In5AlN6 (R3), neutral N vacancy (site 4 of 4), 24-atom cell by DFT (PBEsol) (remark: doubtful) → total magnetization of the cell 0.104 Bohr magnetons, largest single-site spin moment (m_max) 0.010 Bohr magnetons
CaF2-type CoSi2, (111)-oriented surface, 18.6 Å thin film by r2SCAN meta-GGA → DOS within ~0.2 eV of EF 0.460 states/eV per atom
hexagonal Ti5Nb (P6/mmm), Hf at the Ti position (14-fold site), 1 in every 30 substituted by r2SCAN meta-GGA → unit-cell edge length a 4.626 Å, unit-cell parameter c 5.641 Å, avg. dopant–NN distance (14 neighbors) 3.029 Å, relative change in volume per atom 0.919 %
tetragonal CoAuZn2 (P4/mmm), (110)-oriented surface, 4.4 Å thin film by DFT (PBE) (remark: doubtful) → DOS within ~0.2 eV of EF 0.782 states/eV per atom, spin polarization near the Fermi level -47.04 %
triclinic In6AlAs7 (P1), Ti at the In position (site 2 of 6), 1 in every 12 substituted by DFT-LDA (remark: doubtful: the moment doesn't fit the electron count, so bands are partly filled on this k-mesh) → calculated E_gap (HOMO-LUMO) 0.000 eV
Sr, (10-10) film, about 7 Å thick, with Ca for the outermost Sr by DFT (PBEsol) → workfunction 2.6 eV
monoclinic LiAgF4 (P2_1/c), (001)-oriented surface, 4.0 Å thin film by HSE06@PBE → electron affinity (EA) 6.2 eV
cubic TiNbRu2 (Fm-3m), Mo at the Ti position, doped with 25% molybdenum by WC (remark: doubtful) → DOS within ~0.4 eV of EF 1.052 states/eV per atom
B2CTe (R3m) by rVV10 → ΔEf 0.8 eV per atom
hexagonal TaMoS4 (P-6m2), P at the S position (next to 3 Mo), 1 in every 36 substituted by PBE+D3(BJ) → unit-cell edge length a 3.232 Å, unit-cell parameter c 11.95 Å, avg. dopant–NN distance (3 neighbors) 2.429 Å, relative change in volume per atom -0.231 %
rhombohedral PbSnSTe (R3m), (11-20)-oriented surface, 8.8 Å thin film by HSE06 hybrid DFT → electron affinity (EA) 3.4 eV
orthorhombic Hf2Te2H3F (Fmmm) by PET-MAD-S 1.6 (machine-learned potential) → Voigt–Reuss–Hill shear modulus 26.81 GPa, E_Hill 69.79 GPa, highest zone-center phonon frequency of the computed cell 1824 cm^-1, ν (Hill average) 0.301, longitudinal acoustic velocity (polycrystalline average) 3.978 km s⁻¹, polycrystalline shear wave velocity 2.121 km s⁻¹
rhombohedral BaHfN2 (R3m), (11-20)-oriented surface, 3.6 Å thin film by HSE06 hybrid DFT → calculated VBM–CBM gap 1.9 eV; vs experiment: bulk BaHfN2 (P4/nmm): band gap = 2.17 eV (polycrystal, optical absorption edge)
Pb8Se3STe4 (R-3m) by DFT (PBEsol) → ΔEf -0.5 eV per atom
MgI2, Te at the I position in a sheet, 1 in every 24 substituted by DFT (PBE) → workfunction 5.9 eV
CsTlClI (P4mm) by DFT (PBEsol) → calculated widest band gap in the vicinity of the Fermi level 2.403 eV, calculated E_gap (HOMO-LUMO) 2.403 eV